LDA predicts that WN (P6_3/mmc, #194) (biaxially strained by -3% in the (0001) plane) has a theoretical bandgap energy of 0.00 eV.

PBE gives TaNb2VO10 (P-4, #81) (remark: doubtful) a directional harmonic mean hole mass ⟨1/mh*⟩⁻¹ of 1.725 m_e.

PET-OMat-S (machine-learned potential) gives SnHfGe2 (R3m, #160) a min. optical phonon freq. at Γ (imag. as negative) of 21.38 cm⁻¹.

PBE gives Cu2Ni3Sn2 (Cm, #8) a minimum first-shell distance around Sn of 2.533 angstrom and a maximum first-shell bond length around tin of 3.134 angstrom.

PBEsol predicts that La2RuAlO6 (P4/mmm) (at 3 GPa) has a change in cell volume of -1.375 %.

When Si (Fd-3m) is measured, the volume is 20.02 Å³/atom (300 K, diffraction). PET-OMat-S (machine-learned potential) gives hexagonal diamond Si (P6_3/mmc, #194) an average volume per atom of 20.4 Å³/atom.

LDA predicts that NiCu7 (Cmmm) (at 16 GPa) has a D(E) averaged from about 0.2 eV below to about 0.2 eV above EF of 0.353 states/eV per atom.

GFN1-xTB (tight binding) predicts that NbWS2Se2 (P-6m2, #187) (1 GPa) has an average volume per atom of 17.0 Å³/atom.

rev-vdW-DF2 gives AuO2 (Fmmm) (started as Fmmm (form 1)) an average volume per atom of 16.6 Å³/atom.

WC predicts that HfSi5Ge6 (Cm, #8) has a heat of formation of 0.16 eV per atom.

PBE predicts that Ti2MoCN2 (Imm2, #44) has a heat of formation of -1.20 eV per atom.

PBEsol predicts that YSc3Ga3N7 (R3m, #160) (in the YSc3In3N7 lattice) has an electron band mass of 0.34 m_e.

GW (G₀W₀@PBE) gives Y2O2Se (I4/mmm) a theoretical bandgap energy of 3.45 eV.

LAK predicts that MoAsBr (P-6m2, #187) has a D(E) averaged from about 0.2 eV below to about 0.2 eV above EF of 0.807 states/eV per atom.

SevenNet-0 (machine-learned potential) gives wurtzite GaP (P63mc) (+0.8% biaxial strain in the (10-10) plane) a ΔE vs. the undeformed cell of 1.013 meV atom⁻¹ and a mean in-plane stress σ∥ (positive = tensile) of 0.971 GPa.

In experiments on unstrained CdZnSe2 (alloy, F-43m), the band gap is 2.1 eV (experimental value quoted from Adachi's 2009 compilation). GW (G₀W₀@PBE) predicts that CdZnSe2 (P3m1, #156) (biaxially strained by +1% in the (0001) plane) has a theoretical Eg (direct) of 1.583 eV.

PBE predicts that GaAl3As4 (Pm) has a directional harmonic mean hole mass ⟨1/mh*⟩⁻¹ of 0.213 m_e.

r²SCAN gives Ta3W4Ag (Pm) (-0.5% uniaxial strain along [010]) a D(E) averaged from about 0.2 eV below to about 0.2 eV above EF of 0.692 states/eV per atom.

PBEsol gives 4H-Ge a min. optical phonon freq. at Γ (imag. as negative) of 42.47 cm⁻¹.

r²SCAN gives GaAlAsSb (P3m1) an average volume per atom of 25.8 Å³/atom.

PBEsol predicts that YInGaN3 (C2/m, #12) has a directional harmonic mean hole mass ⟨1/mh*⟩⁻¹ of 0.658 m_e.

In the lab, CdTe (F-43m) shows a volume of 34.01 Å³/atom (diffraction). PBEsol predicts that rock-salt CdTe (Fm-3m, #225) has an average volume per atom of 26.9 Å³/atom.

PBEsol predicts that Cd2Al3GaS8 (C2, #5) (biaxially strained by +1.5% in the (010) plane) has an average volume per atom of 22.3 Å³/atom.

r²SCAN gives BaSn2PAs (P4mm) (on the lattice of BaZn2PAs) a theoretical bandgap energy of 0.00 eV.

PBE+U gives BaVGe3O9 (P-6c2, #188) a unit-cell edge length a of 6.880 angstrom and a lattice constant c of 10.22 angstrom.

LDA gives MoSSe (P-3m1, #164) a single-crystal elastic constant C33 of 71.07 GPa, a single-crystal elastic constant C44 of 24.88 GPa and a Poisson's ratio νH in the Hill approximation of 0.207.

PBE predicts that VNbO4 (I-4m2) has an average volume per atom of 12.4 Å³/atom.

LDA gives MgZnO2 (P3m1, #156) an average volume per atom of 11.6 Å³/atom.

PBE gives Y6ScGaN8 (C2/m) (-0.5% uniaxial strain along [001]) an average volume per atom of 13.7 Å³/atom.

In the lab, unstrained CsO (Immm) shows a volume of 26.11 Å³/atom (diffraction). PBE gives CsO (Immm) (+2% uniaxial strain along [001]) an average volume per atom of 28.9 Å³/atom.

rSCAN gives Sc3Si2Cl (P-3m1, #164) a D(E) averaged from about 0.2 eV below to about 0.2 eV above EF of 0.308 states/eV per atom.

Experimentally, unstrained ZrO2 (monoclinic, P21/c) has a smallest direct gap of 5.3 eV (electron energy loss spectroscopy). PBEsol gives monoclinic ZrO2 ([100] axis strained uniaxially by -1.2%) a theoretical Eg (direct) of 3.670 eV.